[hybrid DFT (HSE06)] tetragonal Hf3Ga2 in P4/mbm, no. 127: V/N = 19.4 Å³ per atom
[CHGNet 0.3.0+D3(BJ) (machine-learned potential)] chalcostibite CuSbS2 in Pnma, -1.2% uniaxial strain along [010] (remark: doubtful: it relaxed to a cell whose proportions differ from the given one's by over 8%): V/N = 19.6 Å³ per atom; vs experiment: unstrained CuSbS2 (Pnma): volume = 20.69 Å³/atom (diffraction)
[optB88-vdW] trigonal ordered In0.5Ga0.5As in P3m1, no. 156: V/N = 26.9 Å³ per atom
[r2SCAN+D3(BJ)] triclinic C5H9Cl4Hg2NO2 in P1, no. 1: V/N = 13.3 Å³ per atom; vs experiment: volume = 13.73 Å³/atom (293 K, diffraction)
[HSE06+D3] rhombohedral CS14 in R-3m, no. 166, pressurized to 4 GPa: V/N = 21.4 Å³ per atom; vs experiment: CS14 (R-3m) at ambient pressure: volume = 25.30 Å³/atom (diffraction)
[DFT-PBEsol] monoclinic Pd2PtB2 in C2, no. 5: V/N = 11.9 Å³ per atom
[r2SCAN+D3(BJ)] Ga4Se3S in Cm, Cm order with 44% unlike pairs: V/N = 23.8 Å³ per atom
[DFT (r2SCAN)] rhombohedral LuCuO2 in R-3m, no. 166, [1-100] axis strained uniaxially by -0.8%: V/N = 14.5 Å³ per atom